Simulation summary

rock-salt ZrN by DFT-PBE => DOS near E_F (about ±0.2 eV) 0.342 states/eV per atom, average band velocity magnitude at E_F 9.986 10⁵ m/s
GeBi₂Te₄, atomically thin sheet by DFT-PBEsol (remark: without LO-TO splitting) => highest Γ-point phonon frequency 180 1/cm
Ge3SiO8 (space group C2), +1% biaxial strain in the (001) plane by DFT-PBEsol => average volume per atom 14.9 Å^3/atom
monoclinic ZrSiO₄ (space group P2, no. 3) by DFT-PBEsol => average Zr-site bond length (4 nearest neighbors) 1.948 Å
trigonal W₂MoO₉ (space group P3̄m1, no. 164) by PET-MAD-S 1.6 (machine-learned potential) => average volume per atom 13.6 Å^3/atom
NiSi2 (space group Fm-3m), +1.5% biaxial strain in the (111) plane by DFT-PBE => average volume per atom 13.7 Å^3/atom; vs observed: unstrained NiSi2 (Fm-3m): volume = 13.17 Å³/atom (diffraction)
LaRu2Cd2B (space group P4/mmm) by PET-MAD-S 1.6 (machine-learned potential) (remark: without LO-TO splitting) => highest Γ-point phonon frequency 419 1/cm
orthorhombic Hf₂VMoSi₄ (space group Pmmm, no. 47) by TPSS => DOS near E_F (about ±0.2 eV) 0.792 states/eV per atom
beta-Y₂Si₂O₇, ε_biax = -1% in the (100) plane by DFT-PBEsol => average volume per atom 12.8 Å^3/atom; vs observed: unstrained Y2Si2O7 (C2/m): volume = 12.91 Å³/atom (100 K, diffraction)
tetragonal LuYSc₂O₆ (space group P4/mmm, no. 123) by DFT-PBEsol => m_e* 0.52 m_0
L12 Pd₃Au (space group Pm3̄m, no. 221), ε_biax = -2% in the (110) plane by PW91 => DOS near E_F (about ±0.2 eV) 1.300 states/eV per atom
rhombohedral double perovskite Ba₂BiTaO₆, ε_biax = -1% in the (0001) plane by revTPSS => average volume per atom 15.8 Å^3/atom
trigonal Sn₂GeSe₃ (space group P3̄m1, no. 164), ε_biax = +1.5% in the (101̄0) plane by DFT-PBE => E(ε) − E(0) 3.445 meV/atom, avg. in-plane stress (+ = tension) 1.370 GPa
monoclinic SrC₂N₂Se₂ (space group C2/c, no. 15), keeping the SrC₂N₂S₂ lattice by DFT-PBEsol => hole conductivity effective mass (directional harmonic mean) 1.318 m_0
Eu2AgCuSb2 (space group P-6m2) by DFT-PBE => total magnetic moment per atom 2.34 μ_B/atom
rhombohedral Sn₂Si₃C₄Ge (space group R3m, no. 160) by MACE-MPA-0 (machine-learned potential) => bulk elastic modulus 136 GPa
rhombohedral TiSiC₂ (space group R3m, no. 160), keeping the ZrSiC₂ lattice by DFT-PBEsol (remark: without LO-TO splitting) => highest Γ-point phonon frequency 626 1/cm
alpha-LiAlO₂ (space group R3̄m, no. 166), ε_biax = -0.75% in the (0001) plane by HSE06@PBE => calculated minimum direct energy gap 8.570 eV
ZrTi7N8 (space group P2/m) by MACE-MPA-0 (machine-learned potential) => Voigt–Reuss–Hill shear modulus 151.1 GPa, E_VRH 376.7 GPa
tetragonal SmPd₂Ga₂ (space group I4/mmm, no. 139) by r2SCAN+rVV10 => total magnetic moment per atom 1.21 μ_B/atom
rhombohedral HfMoCN (space group R3m, no. 160) by MACE-MPA-0 (machine-learned potential) (remark: without LO-TO splitting) => highest Γ-point phonon frequency 494 1/cm
orthorhombic MnS (space group Cmc2₁, no. 36) by DFT-PBEsol => average volume per atom 19.4 Å^3/atom; vs observed: MnS (F-43m): volume = 21.95 Å³/atom (diffraction)
AsRuO3 (space group R3m), -0.8% biaxial strain in the (0001) plane by DFT (LDA) => DOS near E_F (about ±0.2 eV) 0.614 states/eV per atom, E(ε) − E(0) 1.070 meV/atom, avg. in-plane stress (+ = tension) -1.595 GPa
rhombohedral PbSiAs₂ (space group R3m, no. 160), ε_biax = +1.5% in the (0001) plane by PBE+D3(BJ) => E(ε) − E(0) 2.224 meV/atom, avg. in-plane stress (+ = tension) 0.821 GPa